First-principles data

At the r²SCAN+rVV10 level, HgCr(BF<sub>4</sub>)<sub>2</sub> in P-1, no. 2 shows a site magnetic moment (max.) of 2.91 Bohr magnetons, a μ<sub>0M</sub> of 0.00 T and an energy gain of the FM state over the most stable alternative spin configuration of -130 meV per magnetic atom.
According to DFT (r2SCAN), CoGa<sub>4</sub> in Im-3m, no. 229 has a site magnetic moment (max.) of 0.93 Bohr magnetons, a μ<sub>0M</sub> of 0.15 T, an absolute value of the spin polarization at E<sub>F</sub> of 13 % and an energy gain of the FM state over the most stable alternative spin configuration of 72 meV per magnetic atom.
According to DFT (r2SCAN), Ba3Mn2Hg2As2 in I4/mmm has a site magnetic moment (max.) of 3.90 Bohr magnetons, a μ<sub>0M</sub> of 0.00 T, an absolute value of the spin polarization at E<sub>F</sub> of 0.0 % and an energy gain of the FM state over the most stable alternative spin configuration of -309 meV per magnetic atom.
According to DFT (r2SCAN), ScMnBe<sub>4</sub> in F-43m, no. 216 has a site magnetic moment (max.) of 2.96 Bohr magnetons, a μ<sub>0M</sub> of 0.36 T, an absolute value of the spin polarization at E<sub>F</sub> of 96 % and an energy gain of the FM state over the most stable alternative spin configuration of 63 meV per magnetic atom.
According to r²SCAN+U+rVV10, K<sub>2</sub>CuMnBr<sub>6</sub> in P4/mbm, no. 127 has a site magnetic moment (max.) of 4.45 Bohr magnetons, a μ<sub>0M</sub> of 0.18 T, an absolute value of the spin polarization at E<sub>F</sub> of 66 % and an energy gain of the FM state over the most stable alternative spin configuration of 21.2 meV per magnetic atom.
According to r²SCAN+U, TaMoO<sub>4</sub> in P2<sub>1</sub>/c, no. 14 has a site magnetic moment (max.) of 1.71 Bohr magnetons, a μ<sub>0M</sub> of 0.00 T and an energy gain of the FM state over the most stable alternative spin configuration of -11.4 meV per magnetic atom.
At the r²SCAN+U level, Ag<sub>3</sub>Mn<sub>2</sub>O<sub>5</sub> in P-1, no. 2 shows a site magnetic moment (max.) of 3.32 Bohr magnetons, a μ<sub>0M</sub> of 0.70 T and an energy gain of the FM state over the most stable alternative spin configuration of 4 meV per magnetic atom.
According to DFT (r2SCAN), CaCr<sub>2</sub>P<sub>2</sub> in I4/mmm, no. 139 has a site magnetic moment (max.) of 2.65 Bohr magnetons, a μ<sub>0M</sub> of 0.00 T, an absolute value of the spin polarization at E<sub>F</sub> of 0.0 % and an energy gain of the FM state over the most stable alternative spin configuration of -130 meV per magnetic atom.
According to DFT (r2SCAN), Gd<sub>4</sub>Co<sub>3</sub>Al<sub>5</sub> in R-3m, no. 166 has a site magnetic moment (max.) of 7.38 Bohr magnetons, a μ<sub>0M</sub> of 0.00 T and an absolute value of the spin polarization at E<sub>F</sub> of 0.0 %.
According to r²SCAN+U, Li2FeSnO4 in C2/c has a site magnetic moment (max.) of 3.42 Bohr magnetons, a μ<sub>0M</sub> of 0.00 T and an energy gain of the FM state over the most stable alternative spin configuration of -3 meV per magnetic atom.
According to r²SCAN+U, MnAuF<sub>5</sub> in Cm, no. 8 has a site magnetic moment (max.) of 3.85 Bohr magnetons, a μ<sub>0M</sub> of 0.00 T and an energy gain of the FM state over the most stable alternative spin configuration of -20 meV per magnetic atom.
At the r²SCAN+U level, jacobsite (MnFe<sub>2</sub>O<sub>4</sub>) shows a site magnetic moment (max.) of 3.99 Bohr magnetons, a μ<sub>0M</sub> of 0.75 T and an energy gain of the FM state over the most stable alternative spin configuration of -170 meV per magnetic atom. In the lab, MnFe2O4 (Fd-3m) shows an ordered moment of 4.6 μB (spinel, for Mn, 4.2 K, tetrahedral A-site average, about 81% Mn, rest Fe, neutron diffraction) and a saturation magnetisation of 0.503 T (spinel, 298 K).
At the DFT (r2SCAN) level, Mn<sub>3</sub>FeGeAs in P4mm, no. 99 shows a site magnetic moment (max.) of 3.58 Bohr magnetons, a μ<sub>0M</sub> of 1.58 T, an absolute value of the spin polarization at E<sub>F</sub> of 16 % and an energy gain of the FM state over the most stable alternative spin configuration of 5.9 meV per magnetic atom.
According to DFT (r2SCAN), Al<sub>2</sub>Nb<sub>7</sub>O<sub>11</sub> in P-3m1, no. 164 has a site magnetic moment (max.) of 0.33 Bohr magnetons and an absolute value of the spin polarization at E<sub>F</sub> of 0.0 %.
According to r²SCAN+rVV10, LiYbF<sub>4</sub> in I4<sub>1</sub>/a, no. 88 (remark: the magnetic order is undecided) has a site magnetic moment (max.) of 0.97 Bohr magnetons, a μ<sub>0M</sub> of 0.17 T and an energy gain of the FM state over the most stable alternative spin configuration of 0.0 meV per magnetic atom. Measurements on it find an ordered moment of 1.9 μB (for Yb, 0.05 K, neutron powder diffraction).
According to r²SCAN+U, Rb<sub>3</sub>Mn<sub>2</sub>Pd<sub>2</sub>F<sub>12</sub> in Cmmm, no. 65 has a site magnetic moment (max.) of 3.63 Bohr magnetons, a μ<sub>0M</sub> of 0.00 T, an absolute value of the spin polarization at E<sub>F</sub> of 0.0 % and an energy gain of the FM state over the most stable alternative spin configuration of -91 meV per magnetic atom.
According to DFT (r2SCAN), Ba<sub>2</sub>CuUO<sub>6</sub> in I4/m, no. 87 has a site magnetic moment (max.) of 0.64 Bohr magnetons, a μ<sub>0M</sub> of 0.00 T and an energy gain of the FM state over the most stable alternative spin configuration of -2 meV per magnetic atom.
According to DFT (r2SCAN), Sr<sub>3</sub>BiCrO<sub>3</sub> in P6<sub>3</sub>/m, no. 176 has a site magnetic moment (max.) of 2.22 Bohr magnetons and a μ<sub>0M</sub> of 0.00 T.
At the DFT (r2SCAN) level, SrCrHO<sub>2</sub> in P4/mmm, no. 123 shows a site magnetic moment (max.) of 2.12 Bohr magnetons, a μ<sub>0M</sub> of 0.00 T and an energy gain of the FM state over the most stable alternative spin configuration of -186 meV per magnetic atom.
According to DFT (r2SCAN), MnRuGa<sub>2</sub> in Fm-3m, no. 225 has a site magnetic moment (max.) of 3.55 Bohr magnetons, a μ<sub>0M</sub> of 0.73 T and an absolute value of the spin polarization at E<sub>F</sub> of 20 %.
According to DFT (r2SCAN), W<sub>2</sub>MnRuP<sub>4</sub> in Pc, no. 7 has a site magnetic moment (max.) of 2.93 Bohr magnetons, a μ<sub>0M</sub> of 0.00 T, an absolute value of the spin polarization at E<sub>F</sub> of 0.0 % and an energy gain of the FM state over the most stable alternative spin configuration of -93 meV per magnetic atom.
According to DFT (r2SCAN), ZnMn<sub>2</sub>O<sub>4</sub> in I4<sub>1</sub>/a, no. 88 has a site magnetic moment (max.) of 3.23 Bohr magnetons, a μ<sub>0M</sub> of 0.00 T and an energy gain of the FM state over the most stable alternative spin configuration of -36 meV per magnetic atom.
At the DFT (r2SCAN) level, MnV<sub>4</sub>O<sub>5</sub> in C2/m, no. 12 shows a site magnetic moment (max.) of 4.05 Bohr magnetons, a μ<sub>0M</sub> of 0.00 T and an energy gain of the FM state over the most stable alternative spin configuration of -366 meV per magnetic atom.
At the DFT (r2SCAN) level, UMoIr<sub>6</sub> in P4/mmm, no. 123 shows a site magnetic moment (max.) of 1.14 Bohr magnetons, a μ<sub>0M</sub> of 0.12 T, an absolute value of the spin polarization at E<sub>F</sub> of 47 % and an energy gain of the FM state over the most stable alternative spin configuration of 19 meV per magnetic atom.
According to DFT (PBE), Fe<sub>3</sub>Co<sub>3</sub>Ga<sub>2</sub> in Pn-3m, no. 224 has a site magnetic moment (max.) of 2.68 Bohr magnetons, a μ<sub>0M</sub> of 1.29 T, an absolute value of the spin polarization at E<sub>F</sub> of 38 % and an energy gain of the FM state over the most stable alternative spin configuration of 122 meV per magnetic atom.
According to r²SCAN+U, PbMnO3 in Pnma has a site magnetic moment (max.) of 2.56 Bohr magnetons, a μ<sub>0M</sub> of 0.00 T and an energy gain of the FM state over the most stable alternative spin configuration of -75 meV per magnetic atom.
According to DFT (r2SCAN), ZrVSe<sub>2</sub> in P2<sub>1</sub>/m, no. 11 has a site magnetic moment (max.) of 2.33 Bohr magnetons, a μ<sub>0M</sub> of 0.00 T, an absolute value of the spin polarization at E<sub>F</sub> of 0.0 % and an energy gain of the FM state over the most stable alternative spin configuration of -123 meV per magnetic atom.
According to r²SCAN+rVV10, VOBr in Pmmn has a site magnetic moment (max.) of 1.49 Bohr magnetons, a μ<sub>0M</sub> of 0.00 T and an energy gain of the FM state over the most stable alternative spin configuration of -14 meV per magnetic atom.
At the r²SCAN+U+rVV10 level, Mn4NCl5 in C222 shows a site magnetic moment (max.) of 3.89 Bohr magnetons, a μ<sub>0M</sub> of 0.00 T and an energy gain of the FM state over the most stable alternative spin configuration of -130 meV per magnetic atom.
According to DFT (r2SCAN), CoRhSe<sub>4</sub> in P2/m, no. 10 has a site magnetic moment (max.) of 1.60 Bohr magnetons, a μ<sub>0M</sub> of 0.18 T, an absolute value of the spin polarization at E<sub>F</sub> of 16 % and an energy gain of the FM state over the most stable alternative spin configuration of 10 meV per magnetic atom.
According to r²SCAN+rVV10, ZrCl3 in P3112 has a site magnetic moment (max.) of 0.48 Bohr magnetons, a μ<sub>0M</sub> of 0.00 T and an energy gain of the FM state over the most stable alternative spin configuration of -4 meV per magnetic atom.
According to r²SCAN+U, Co<sub>2</sub>CrTaO<sub>6</sub> in R3, no. 146 has a site magnetic moment (max.) of 2.57 Bohr magnetons, a μ<sub>0M</sub> of 0.33 T and an energy gain of the FM state over the most stable alternative spin configuration of -28 meV per magnetic atom.